First-principles data

Within PBEsol, ordered RuGe<sub>0.5</sub>Si<sub>0.5</sub> in P4/mmm, No. 123 (biaxially strained by -2% in the (110) plane) is found to have an average volume per atom of 12.7 Å³/atom.
As measured, LaNbO4 (monoclinic fergusonite, C2/c) has a band gap of 4.35 eV (powder, UV-vis diffuse reflectance). Within HSEsol, LaNbO4 in P-4m2 is found to have a computed minimum direct band gap of 3.358 eV.
Within PBE+U, Na<sub>3</sub>FeO<sub>3</sub> in P2<sub>1</sub>/c, No. 14 is found to have an E<sub>form</sub> of -1.72 eV/atom.
CrNbO<sub>2</sub>S<sub>2</sub> in Cmmm, No. 65 was studied in MACE-MPA-0 (machine-learned potential) (remark: without LO-TO splitting), where its highest phonon wavenumber at q = 0 (without LO–TO splitting) equals 698 1/cm.
Within PET-MAD-S 1.6+D3(BJ) (machine-learned potential), CaMgZn<sub>4</sub>As<sub>4</sub> in P2/m, No. 10 ([100], [010] shear strain component = +0.75%) is found to have a softest optical mode frequency at q = 0 (negative if unstable) of 64.19 1/cm.
Within vdW-DF-cx, La<sub>2</sub>Ir<sub>2</sub>Ga<sub>3</sub>Sb<sub>3</sub> in Cm, No. 8 (biaxially strained by +2% in the (001) plane) is found to have a computed bandgap of 0.00 eV.
Within PBEsol, ordered Cs<sub>0.5</sub>Rb<sub>0.5</sub>GeBr<sub>3</sub> in Pm, No. 6 (in the CsRbGe<sub>2</sub>I<sub>6</sub> lattice) (remark: without LO-TO splitting) is found to have a highest phonon wavenumber at q = 0 (without LO–TO splitting) of 223 1/cm.
Within PET-OMat-S (machine-learned potential), LuCoFeO<sub>4</sub> in R3m, No. 160 is found to have a compression modulus of 150 GPa.
Within PET-OMat-S (machine-learned potential), ordered Hf<sub>0.25</sub>Zr<sub>0.25</sub>Ti<sub>0.5</sub>O<sub>2</sub> in C222, No. 21 (biaxially strained by +1.5% in the (001) plane) is found to have an energy relative to the unstrained structure of 3.554 meV/atom and a half-trace of the in-plane stress tensor (compression negative) of 2.850 GPa.
Within HSE06@PBE, SnCdO2 in P4mm (at 6 GPa) is found to have a computed minimum direct band gap of 1.333 eV.
ordered YSc<sub>0.5</sub>Al<sub>0.5</sub>N<sub>2</sub> in R-3m, No. 166 (biaxially strained by +1.5% in the (10-10) plane) was studied in HSE06, where its computed minimum direct band gap equals 2.376 eV.
In experiments on TaGe2 (P6222), the volume is 15.79 Å³/atom (diffraction). CrSi2-type TaGe<sub>2</sub> was studied in PBEsol, where its average volume per atom equals 15.8 Å³/atom.
Within LDA, MgBe<sub>2</sub>As<sub>2</sub> in P-3m1, No. 164 (in the MgBe<sub>2</sub>P<sub>2</sub> lattice) is found to have a G<sub>VRH</sub> of 61.71 GPa, a Young's modulus (Voigt–Reuss–Hill average) of 159.5 GPa, an elastic stiffness c11 of 241.5 GPa, an elastic stiffness c12 of 82.76 GPa, an elastic stiffness c13 of 67.52 GPa and an elastic stiffness c33 of 232.7 GPa.
When unstrained YTaO4 (P2/c) is measured, the band gap is 5.1 eV (powder, absorption edge and luminescence excitation). M'-YTaO<sub>4</sub> (biaxially strained by +1% in the (010) plane) was studied in HSE06@PBE, where its computed bandgap equals 5.93 eV.
CaPt5 in P6/mmm (+2% biaxial strain in the (11-20) plane) was studied in PW91, where its D(E) averaged from about 0.2 eV below to about 0.2 eV above E<sub>F</sub> equals 0.616 states/eV per atom.
Within PBEsol, Sr<sub>3</sub>HfTi<sub>2</sub>O<sub>9</sub> in P4/mmm, No. 123 (at a pressure of 7.5 GPa) is found to have an average volume per atom of 12.0 Å³/atom.
Within PBE, W<sub>6</sub>PdZn in P4/mmm, No. 123 is found to have an average volume per atom of 15.7 Å³/atom.
zinc-blende SiC was studied in PET-OMat-S+D3(BJ) (machine-learned potential), where its energy relative to the P3m1 phase equals -4.93 meV/atom.
Within MACE-MPA-0 (machine-learned potential), PbSi<sub>7</sub> in Pm, No. 6 is found to have an E<sub>form</sub> of 0.16 eV/atom.
Ge3Si in R3m (-1.2% biaxial strain in the (11-20) plane) was studied in Tersoff (force field), where its energy relative to the unstrained structure equals 3.713 meV/atom and its half-trace of the in-plane stress tensor (compression negative) equals -2.309 GPa.
Ag<sub>2</sub>CdSiSe<sub>4</sub> in I-4, No. 82 was studied in PBEsol, where its harmonic mean of the directional hole effective masses equals 0.823 m₀.
Experimentally, Mn3SnC (Pm-3m) has a saturation moment per atom of 0.234 μB (cubic antiperovskite, powder, 5 K, SQUID magnetization). Mn<sub>3</sub>SnC in Pm-3m, No. 221 was studied in RPBE, where its magnetization M equals 0.60 μB/atom.
Within LDA, ordered Ba<sub>0.5</sub>Sr<sub>0.5</sub>PbO<sub>3</sub> in Fm-3m, No. 225 is found to have a computed bandgap of 0.00 eV.
ordered Ba<sub>0.5</sub>Sr<sub>0.5</sub>TiS<sub>3</sub> in P-6m2, No. 187 was studied in MACE-MPA-0 (machine-learned potential), where its E<sub>form</sub> equals -1.59 eV/atom.
Within revTPSS, Si<sub>3</sub>GeN<sub>4</sub>SeO in P1, No. 1 (ε<sub>biax</sub> = +1.5% in the (100) plane, all other strains zero) (remark: doubtful) is found to have a harmonic mean of the directional hole effective masses of 3.407 m₀.
In the lab, unstrained LiCl (NaCl structure, Fm-3m) shows a band gap of 9.4 eV. rock-salt LiCl (+1% strain applied along the [111] axis) was studied in BLYP, where its computed bandgap equals 6.10 eV.
Bi<sub>5</sub>SbSe<sub>2</sub>Te<sub>7</sub> in P3m1, No. 156 was studied in r²SCAN+rVV10, where its average volume per atom equals 33.2 Å³/atom.
TiVMnCu in P4mm, No. 99 was studied in PET-OMat-S (machine-learned potential), where its elastic stiffness c44 equals 44.02 GPa, its Hill-averaged Poisson ratio equals 0.369, its longitudinal sound velocity v<sub>l</sub> (polycrystalline) equals 5.632 km/s, its isotropic aggregate V<sub>S</sub> equals 2.564 km/s and its Debye temperature from elastic constants equals 364.9 K.
Pd<sub>7</sub>Cu<sub>3</sub> in C2, No. 5 was studied in PET-OMat-S (machine-learned potential), where its E<sub>form</sub> equals -0.05 eV/atom.
Measurements on ScTe (P63/mmc) find a volume of 24.71 Å³/atom (293 K, diffraction). ScTe in P6<sub>3</sub>/mmc, No. 194 was studied in PBE, where its average volume per atom equals 25.8 Å³/atom.
A 2D sheet of MoSTe was studied in r2SCAN (remark: doubtful), where its electron affinity (EA) equals 3.49 eV.
Ni2AgTe4 in Fd-3m was studied in PBEsol, where its D(E) averaged from about 0.4 eV below to about 0.4 eV above E<sub>F</sub> equals 0.614 states/eV per atom.